First-principles data

formula	symmetry	case	method	remark	result	expt.
Sc4PtIn3(110) surface	P4/mmm	thickness t = 6.8 Å	r2SCAN	-	calculated band gap 0.00 eV	-
Sc2Pt3Sn	P-3m1	Pb substituting for Sn (Pb_Sn), 1 in every 6 substituted	PBEsol	-	density of states within about 0.4 eV of the Fermi level 0.489 states/eV per atom	-
TiTa8	I4/mmm	-	PET-MAD-S 1.6 (machine-learned potential)	without LO-TO splitting	top optical phonon 195 cm⁻¹	-
Ca2Cu2Si(010) surface	C2/c	thickness t = 11.0 Å	r2SCAN	-	mean distance to the nearest neighbour 2.592 Å; distance between the film's outermost nuclei 9.873 Å; shortest distance between two atoms 2.290 Å	-
CrRu2Zn	P4/mmm	neutral Zn-site vacancy (V_Zn), 32-atom simulation cell	r2SCAN	-	density of states within about 0.4 eV of the Fermi level 0.846 states/eV per atom; spin polarisation near the Fermi level 42.78 %; net spin moment of the cell 6.041 μB; largest spin moment on one atom 2.093 μB	-
Sc5As4Se(010) surface	Immm	thickness t = 8.1 Å	r2SCAN	-	calculated band gap 0.00 eV	-
AgCNS	Pnnm	-	DD-PBE0	-	calculated widest gap near the Fermi level 4.511 eV; calculated gap between filled and empty levels 4.511 eV	AgCNS (C2/c): band gap 3.4 eV (powder, nanostructure, diffuse reflectance)
HfAg4Zn5(110) surface	P4/mmm	thickness t = 8.7 Å	PET-MAD-S 1.6 (machine-learned potential)	-	surface energy 1.18 J/m²	-